Fe4ReV (F-43m, No. 216), -2% isotropic strain within the (001) plane; DFT (LDA); E_strained − E_unstrained: 14.73 meV/atom; average in-plane stress (tensile positive): -10.84 GPa
Ag4Al3Cu (P2/m, No. 10); HSE03; density of states within about 0.2 eV of the Fermi energy: 0.229 states/eV per atom
Cu2Ni (P-3m1, No. 164); DFT-PBEsol; density of states within about 0.2 eV of the Fermi energy: 0.587 states/eV per atom; ⟨vF⟩: 4.793 10⁵ m/s
xenon (Im-3m, No. 229), external pressure of 2 GPa; DFT-r2SCAN; calculated band-gap energy: 7.1 eV [measured: Xe (Fm-3m) at ambient pressure: band gap 9.28 eV (experimental value quoted from Haensel et al.)]
Al2LaSi2 (P-3m1, No. 164); DFT-PBEsol; density of states within about 0.2 eV of the Fermi energy: 0.393 states/eV per atom; shear modulus (VRH average): 40.20 GPa; VRH-averaged elastic modulus E: 103.0 GPa; elastic modulus C11: 126.6 GPa; elastic modulus C12: 43.79 GPa; elastic modulus C13: 58.28 GPa
As4Ga4In3N3 (R3m, No. 160); DFT-PBEsol; density of states within about 0.4 eV of the Fermi energy: 0.114 states/eV per atom
Br2F4Pb3 (P-3m1, No. 164); DFT-PBEsol; bulk modulus B: 18 GPa
Li14Mn2O9 (P-3, No. 147), +1% isotropic strain within the (0001) plane; rigid-ion Morse (force field); E_strained − E_unstrained: 0.867 meV/atom; average in-plane stress (tensile positive): 1.438 GPa
Ag3Al3Ba2SrY3 (Imm2, No. 44); BLYP (remark: doubtful: it includes the strain energy of another functional's geometry); enthalpy of formation: -0.3 eV atom⁻¹
Os3Pd4 (C2/m, No. 12); DFT-r2SCAN; crystallographic density Dx: 16.35 g/cm3; nearest-neighbor distance averaged over all atoms: 2.638 angstrom; a: 8.695 angstrom; b-axis length: 3.827 angstrom; c lattice constant: 6.143 angstrom; β (conventional cell): 98.14 degrees
C4TiW2Zr (C2/m, No. 12), +2.4% (001) biaxial strain, out-of-plane dimension fixed; DFT-r2SCAN; nearest-neighbor distance averaged over all atoms: 2.180 angstrom; shortest center-to-vertex distance in the Ti coordination polyhedron: 2.248 angstrom; longest Ti bond length in the first coordination shell: 2.254 angstrom
C4MoSi2Ta (P3m1, No. 156), ordered P3m1 structure with 30% unlike-atom pairs; OFR2; calculated band-gap energy: 0.0 eV
chromium diphosphide (P6_3/mmc, No. 194); mBEEF; electron band mass: 0.73 m_0
CaSn2Te3 (P-3m1, No. 164), +1% isotropic strain within the (0001) plane; DFT-PBEsol; electron band mass: 0.16 m_0
C2HfTa (R-3m, No. 166); rev-vdW-DF2; V/N: 12 A^3/atom
Cd2Cu4GeS8Si (Amm2, No. 38); DFT-PBEsol; directional harmonic mean hole mass ⟨1/mh*⟩⁻¹: 0.370 m_0
CsCaI3 (Cmcm); GW (G0W0@r2SCAN); calculated smallest direct gap: 6.208 eV
Ca2LaBiO6 (R-3); DFT-PBEsol; minimum optical phonon frequency ω_min at the Γ point (imaginary modes negative): 126.9 cm⁻¹
Bi2Hf (Pnma, No. 62); DFT-PBEsol; enthalpy of formation: -0.2 eV atom⁻¹
Ni4S (P-42_1c, No. 114); SevenNet-l3i5 (machine-learned potential); bulk modulus B: 156 GPa
CrTa3Zr2 (R-3m, No. 166); DFT-r2SCAN; V/N: 19 A^3/atom
Nb2Cu3Ni (P63/mmc); MACE-MPA-0 (machine-learned potential); enthalpy of formation: 0.0 eV atom⁻¹
Ag2LiSe4Ta (I-4, No. 82), ε_[100] = -4.5%, uniaxial; SCAN0; calculated smallest direct gap: 3.362 eV
Co2FeRh (I-4m2, No. 119); DFT-PBEsol; magnetization M: 1.5 μ_B/atom
Mg2O5Te (C2/c, No. 15); MACE-MPA-0 (machine-learned potential); bulk modulus B: 127 GPa
C18H10Cl2O2S2 (P-1, No. 2); LAK; calculated smallest direct gap: 1.506 eV [measured: optical gap 2.08 eV (295 K, optical spectroscopy)]
CeNi2P2 (I4/mmm), -1.6% biaxial strain in the (100) plane; DFT-HSE06 (remark: doubtful: the average over energy may be far from the value at the Fermi level itself, and can even change the other way); density of states within about 0.2 eV of the Fermi energy: 0.254 states/eV per atom
Ag2CuSSiTe3 (Cm, No. 8); PET-MAD-S 1.6 (machine-learned potential); bulk modulus B: 52 GPa
CrIr6Mo (P4/mmm, No. 123); DFT-PBEsol; density of states within about 0.2 eV of the Fermi energy: 0.649 states/eV per atom; spin polarisation of the electronic states near the Fermi level: 41.85 %; maximum site-projected spin moment: 1.960 μB
BaFRbTe (P4/nmm, No. 129); DFT-HSE06; calculated smallest direct gap: 2.595 eV
boron monosulfide (P-3m1, No. 164); v2-sregTM; calculated band-gap energy: 2.3 eV [measured: BS (rhombohedral layered r-BS, R-3m): band gap 3.1 eV (powder, 300 K, UV-visible absorption spectroscopy)]
Al2Ca3In4 (C2/m, No. 12); DFT-r2SCAN (remark: without LO-TO splitting); highest-frequency Γ mode without LO–TO splitting: 280 cm⁻¹